Compound, Method, DOS within ~0.2 eV of E_F [states/eV per atom], Shear modulus (VRH average) [GPa], Modulus of elasticity (Hill average) [GPa], Elastic constant C11 [GPa], Elastic constant C12 [GPa], Elastic constant C13 [GPa], experiment
hcp Ti, DFT (PBE), 1.091, 45.33, 119.8, 171.3, 84.78, 75.48, "shear modulus = 43.8 GPa (293 K, isotropic aggregate), Young's modulus = 110 GPa (hcp), C11 = 162.4 GPa (single crystal, 300 K), C12 = 92 GPa (hcp alpha, single crystal, ultrasonic), C13 = 68 GPa (hcp, single crystal, 73 K)"